{"formula": "Rh5Y4Zr", "sg": "P4/mmm, #123", "xc": "r²SCAN", "density [g/cc]": 8.18, "energy relative to competing phases [meV per atom]": 7, "cohesive energy of the solid [eV per atom]": 5.80, "density of states at the Fermi level [per eV per atom]": 0.51}
{"formula": "CdMg2Te5Zn2", "sg": "C2, #5", "xc": "r²SCAN+rVV10", "bulk modulus [GPa]": 44}
{"formula": "IrO4Sn", "sg": "Cmmm, #65", "xc": "r²SCAN", "atomic volume [Å^3/atom]": 11.5}
{"formula": "InLi2Ni(1 0 0)", "sg": "F-43m, #216", "case": "without spin polarization", "xc": "r²SCAN+rVV10", "surface energy σ [J/m²]": 1.19}
{"formula": "AlIrMg2", "sg": "P6_3/mmc, #194", "xc": "r²SCAN", "density [g/cc]": 6.39, "energy relative to competing phases [meV per atom]": -27, "cohesive energy of the solid [eV per atom]": 4.10, "density of states at the Fermi level [per eV per atom]": 0.58}
{"formula": "CoNb2O6", "sg": "P4_2/mnm, #136", "xc": "HSE06", "frequency of the highest optical mode at Γ calculated with the HSE06 hybrid functional, neglecting LO–TO splitting [cm⁻¹]": 881}
{"formula": "Cs2BiHgI6", "sg": "P21/c", "xc": "r²SCAN+rVV10", "ΔEf [eV per atom]": -0.96}
{"formula": "Mn4Fe2Ga3", "sg": "I4/mmm", "case": "(105) surface", "xc": "r²SCAN", "work function Φ [eV]": 4.18}
{"formula": "GaO6Sc3", "sg": "R-3, #148", "case": "without spin polarization", "xc": "r²SCAN", "density [g/cc]": 4.39, "cohesive energy of the solid [eV per atom]": 6.60}
{"formula": "NaFe2Mo3O12", "sg": "P-1", "xc": "r²SCAN+U", "minimum optical phonon frequency at q = 0 [cm⁻¹]": 42}
{"formula": "NbPRh", "sg": "Pnma, #62", "xc": "r²SCAN+rVV10", "modulus of elasticity in shear [GPa]": 94, "Young modulus [GPa]": 250}
{"formula": "PPbS4Tl", "sg": "Pnma, #62", "xc": "r²SCAN+rVV10", "calculated bandgap [eV]": 2.26}
{"formula": "La3Mg4Si4", "sg": "Immm, #71", "xc": "r²SCAN", "hyperbolic window width ΔE [eV]": 0.00, "chroma C*": 4, "CIE L*": 73, "a*": -1, "CIELAB b*": -4, "minimum plasma frequency over polarization directions [eV]": 2.31}
{"formula": "Ru2ScTa(3 3 1)", "sg": "Fm-3m, #225", "xc": "r²SCAN", "work function Φ [eV]": 3.92}
{"formula": "α-quartz O2Si", "sg": "P3_221, #154", "expt.": "volume 12.58 Å³/atom (diffraction)", "xc": "r²SCAN", "atomic volume [Å^3/atom]": 12.6}
{"formula": "Co2La4Sn5(1 0 -1)", "sg": "C2/m, #12", "xc": "r²SCAN", "surface energy σ [J/m²]": 0.82}
{"formula": "MgPtSr", "sg": "Pnma, #62", "xc": "r²SCAN", "net spin moment [Bohr magnetons per atom]": 0.00}
{"formula": "Li2MnS4Si(2 1 1)", "sg": "I-4, #82", "xc": "r²SCAN", "surface energy σ [J/m²]": 0.63}
{"formula": "LaRhSe3", "sg": "Pnma, #62", "xc": "r²SCAN", "ΔEf [eV per atom]": -1.43}
{"formula": "AgZn2InTe4", "sg": "I-42m", "xc": "r²SCAN", "ion-clamped dielectric constant (r²SCAN)": 8.73}
{"formula": "CaMoF6", "sg": "R-3", "xc": "r²SCAN+U", "remark": "the magnetic order is undecided", "net spin moment [Bohr magnetons per atom]": 0.25}
{"formula": "natrotantite (Na2O11Ta4)", "xc": "r²SCAN", "net spin moment [Bohr magnetons per atom]": 0.00}
{"formula": "Ga2InNi3(10-10)", "sg": "P6/mmm, #191", "case": "without spin polarization", "xc": "PBEsol", "surface energy σ [J/m²]": 1.58}
{"formula": "Sr2Pt2Cu", "sg": "Immm", "case": "(112) surface", "xc": "r²SCAN", "work function Φ [eV]": 2.84}